First-principles data

GGA-PBE predicts that MgAgP (space group Pnma) (+3% biaxial strain in the (001) plane, other dimensions held) (remark: without LO-TO splitting) has a top zone-centre optical mode of 282 cm^-1. PET-OMat-S (machine-learned potential) gives CrTaSe4 (space group Cmmm, orthorhombic) (remark: without LO-TO splitting) a top zone-centre optical mode of 264 cm^-1. DFT-LDA gives NaMoS3 (space group Pm-3m, cubic) (P = 6 GPa) (remark: without LO-TO splitting) a top zone-centre optical mode of 434 cm^-1. GGA-PBEsol predicts that zinc indium selenide (ZnIn2Se4) (space group I-4, tetragonal) (under biaxial strain of +1% in the (001) plane) (remark: without LO-TO splitting) has a top zone-centre optical mode of 212 cm^-1. DFT-LDA gives Au3AsS3 (space group R3c, rhombohedral) (remark: without LO-TO splitting) a top zone-centre optical mode of 362 cm^-1. GGA-PBEsol gives Ti6MgAlC2 (space group P4/mmm) (remark: without LO-TO splitting) a top zone-centre optical mode of 687 cm^-1. GGA-PBE gives rock-salt magnesium selenide (space group Fm-3m, cubic) (+1.5% axial strain along [110] at fixed cross-section) (remark: without LO-TO splitting) a top zone-centre optical mode of 174 cm^-1. PET-MAD-S 1.6 (machine-learned potential) predicts that Nb2CN (space group R-3m, rhombohedral) (+1.6% [0001] uniaxial strain) (remark: without LO-TO splitting) has a top zone-centre optical mode of 606 cm^-1. PET-MAD-S 1.6+D3(BJ) (machine-learned potential) predicts that CdZnO2 (space group R3m) (remark: without LO-TO splitting) has a top zone-centre optical mode of 588 cm^-1. GGA-PBEsol gives B1 lithium hydride (under biaxial strain of -1% in the (001) plane) (remark: without LO-TO splitting) a top zone-centre optical mode of 660 cm^-1. As measured, unstrained LiH (Fm-3m) has a highest zone-centre phonon of 592 cm⁻¹ (zone-centre TO phonon). GGA-PBE gives KMgAs (space group P4/nmm, tetragonal) (under biaxial strain of +3% in the (100) plane) (remark: without LO-TO splitting) a top zone-centre optical mode of 282 cm^-1. GGA-PBE predicts that Ca2Mg4AsBi3 (space group Cm) (remark: without LO-TO splitting) has a top zone-centre optical mode of 273 cm^-1. MACE-MPA-0 (machine-learned potential) predicts that ordered CaZr0.5Ti0.5O3 (space group I4/m, tetragonal) (remark: without LO-TO splitting) has a top zone-centre optical mode of 799 cm^-1. optB88-vdW predicts that 1T-PtSe2 (space group P-3m1) (remark: without LO-TO splitting) has a top zone-centre optical mode of 215 cm^-1. PET-OMat-S (machine-learned potential) gives cadmium(II) oxide (CdO) (space group Fm-3m, cubic) (P = 3 GPa) (remark: without LO-TO splitting) a top zone-centre optical mode of 251 cm^-1. As measured, CdO (rocksalt, Fm-3m) at ambient pressure has a highest zone-centre phonon of 262 cm⁻¹ (infrared measurements). DFT-LDA predicts that rutile NiF2 (space group P42/mnm) (+3% biaxial strain in the (001) plane) (remark: doubtful; without LO-TO splitting) has a top zone-centre optical mode of 415 cm^-1. GGA-PBE gives tetragonal SiS2 (space group I-42d) (+0.8% biaxial strain in the (001) plane) (remark: without LO-TO splitting) a top zone-centre optical mode of 525 cm^-1. In experiments on unstrained SiS2 (bulk chain structure of edge-sharing tetrahedra, Ibam), the highest zone-centre phonon is 630 cm⁻¹ (Raman). SevenNet-l3i5 (machine-learned potential) gives Co2Ni2SiGe3 (space group Pm) (remark: without LO-TO splitting) a top zone-centre optical mode of 372 cm^-1. r2SCAN meta-GGA gives ω-zirconium (remark: without LO-TO splitting) a top zone-centre optical mode of 157 cm^-1. EAM (force field) predicts that CoCu3 (space group Cmme, orthorhombic) (remark: without LO-TO splitting) has a top zone-centre optical mode of 289 cm^-1. r2SCAN meta-GGA predicts that TiSiO4 (space group Cmmm) (remark: without LO-TO splitting) has a top zone-centre optical mode of 874 cm^-1. SevenNet-l3i5 (machine-learned potential) gives Mg2SnPBr3 (space group P4/mmm, tetragonal) (remark: without LO-TO splitting) a top zone-centre optical mode of 185 cm^-1. PET-OMat-S (machine-learned potential) gives AuSbSn2 (space group P-3m1, trigonal) (remark: without LO-TO splitting) a top zone-centre optical mode of 107 cm^-1. GGA-PBEsol predicts that cubic tungstic oxide (under biaxial strain of +1% in the (001) plane) (remark: without LO-TO splitting) has a top zone-centre optical mode of 560 cm^-1. MACE-MPA-0 (machine-learned potential) predicts that ordered AlP0.5Sb0.5 (space group R3m, rhombohedral) ((0001)-plane biaxial strain: +1%, cell clamped out of plane) (remark: without LO-TO splitting) has a top zone-centre optical mode of 398 cm^-1. PET-MAD-S 1.6+D3(BJ) (machine-learned potential) predicts that InGa5S6 (space group Cm, monoclinic) (remark: without LO-TO splitting) has a top zone-centre optical mode of 374 cm^-1. DFT-LDA gives L10 CoPt (space group P4/mmm, tetragonal) (remark: without LO-TO splitting) a top zone-centre optical mode of 235 cm^-1. PET-MAD-S 1.6 (machine-learned potential) gives rock-salt TiN (space group Fm-3m) (+2% biaxial strain in the (001) plane, other dimensions held) (remark: without LO-TO splitting) a top zone-centre optical mode of 530 cm^-1. PBE+D3(BJ) gives antimony tritelluride (Sb2Te3) (space group R-3m, rhombohedral) (P = 2 GPa) (remark: without LO-TO splitting) a top zone-centre optical mode of 172 cm^-1. As measured, Sb2Te3 (rhombohedral, R-3m) at ambient pressure has a highest zone-centre phonon of 165 cm⁻¹ (Raman spectroscopy). GGA-PBE gives Li2TaPO6 (space group R-3) (remark: without LO-TO splitting) a top zone-centre optical mode of 901 cm^-1. GGA-PBE predicts that cubic perovskite KNiF3 (space group Pm-3m) (-0.75% biaxial strain in the (001) plane) (remark: not the ground state; without LO-TO splitting) has a top zone-centre optical mode of 395 cm^-1. Measurements on unstrained KNiF3 (Pm-3m) find a highest zone-centre phonon of 448 cm⁻¹ (at room temperature, by infrared reflectivity). GGA-PBE predicts that a sheet of C (+1.5% uniaxial strain along a shortest lattice vector) (remark: without LO-TO splitting) has a top zone-centre optical mode of 1543 cm^-1.